First-principles data

Calculations on CaThPt3 (Cmmm) (no spin) with r²SCAN+rVV10 yield a formation energy of -1.13 eV per atom.
With r²SCAN, we obtain for tetragonal ThOSe (P4/nmm) a density of 9.42 g/cm³, an energy above competing phases of -98 meV/atom and a cohesive energy of 6.99 eV/atom. Measurements on ThOSe (P4/nmm) find a density of 9.61 g/cm³ (PbFCl type, directly measured density).
Calculations on monoclinic Zn₂HfTiN₄ (Pm) with DD-RSH-CAM with spin-orbit coupling yield a calculated excess of the least direct gap over the band gap by DD-RSH-CAM of 0.13 eV.
Calculations on Cu-exchanged B-LAU zeolite with 4 Ge with r²SCAN-D4 yield a binding of CO of 188 kJ/mol, a binding of CO2 of 48.6 kJ/mol, a density of 2.45 g/cm³ and a largest sphere that passes of 3.4 Å.
With r²SCAN+rVV10, we obtain for orthorhombic ordered W₀.₅Mo₀.₅O₃ (Pmn2₁) a calculated band gap of 1.72 eV.
With r²SCAN, we obtain for β-YF3-type SmF₃ (remark: 4f moments left out) a magnetic moment of 0.00 μB per atom.
Calculations on monoclinic Cs₂SnO₂ (P2₁/m) with vdW-DF-cx yield a volume of 27.8 Å³ per atom.
Calculations on orthorhombic LiCrVO₄ (Imma) with r²SCAN+U (remark: the magnetic order is undecided) yield a magnetic moment of 0.00 μB per atom.
Calculations on monoclinic VNi₅ (C2/m) with r²SCAN (remark: the magnetic order is undecided) yield a magnetic moment of 0.29 μB per atom.
With r²SCAN, we obtain for KAcMo2O8 (I-4) a calculated band gap of 4.11 eV.
Calculations on triclinic BiRu₂Mo₄Se₈ (P-1) with r²SCAN+rVV10 yield a formation energy of -0.49 eV per atom.
With r²SCAN, we obtain for tetragonal PrScPt (I4/mmm) a density of 8.64 g/cm³, an energy above competing phases of 19 meV/atom and a states at Fermi level of 1.21 per eV per atom.
With r²SCAN+rVV10, we obtain for PbCl2 (Fm-3m) a calculated least direct gap of 4.48 eV. When PbCl2 (Pnma) is measured, the band gap is 4.86 eV (probably a direct gap, at an unstated temperature, from optical spectra, on microcrystals embedded in NaCl).
With r²SCAN, we obtain for tetragonal Dy₂MgPd₂ (P4/mbm) a formation energy of -0.81 eV per atom.
With r²SCAN, we obtain for trigonal Cu₂GaAl₂ (P-3m1) a magnetic moment of 0.00 μB per atom.
With DD-r²SCANH, we obtain for tetragonal Li₂TiF₆ (P4₂/mnm) an excess of the least direct gap over the band gap by DD-r2SCANH of 0.00 eV.
With r²SCAN, we obtain for tetragonal Pd₅SbP (P4/mmm) a magnetic moment of 0.00 μB per atom.
With HSE06+D3, we obtain for orthorhombic ScHfO₂Br₂ (Pmm2) a calculated band gap of 1.18 eV.
With r²SCAN+rVV10, we obtain for trigonal TlI₂ (P-3m1) a formation energy of -0.38 eV per atom.
With our DFT code (PBEsol), we obtain for polar o-phase HfO₂ with 2 extra Si, 2 extra H and 2 missing Hf (model 428306) an energy from the start of -2.37 eV.
Calculations on rhombohedral MgRh₂Sn₃ (R3m) with r²SCAN yield a calculated band gap of 0.00 eV.
With our DFT code and PySCF (periodic CASCI), we obtain for K2SiF6:Mn⁴⁺ at 6.5 GPa a ²E level of 1.812 eV, a Stokes shift of ⁴T2 of 0.405 eV and an emission energy of 1.812 eV.
With VASP (PBEsol with hybrid band edges), we obtain for CdTe with 8% MgTe, doped with 10^17 cm⁻³ Na, grown at 800 °C with anion share 0.65 a log10 of the holes per cm³ of 16.13, an acceptor level of 0.0633 eV, a log10 of the solubility per cm³ of 20.26 and a supersaturation of -0.599 eV.
Calculations on Si: silicon with 3 C and 2 N added, structure fa69e3 with our DFT code (PBEsol) yield an energy from the start of -4.18 eV.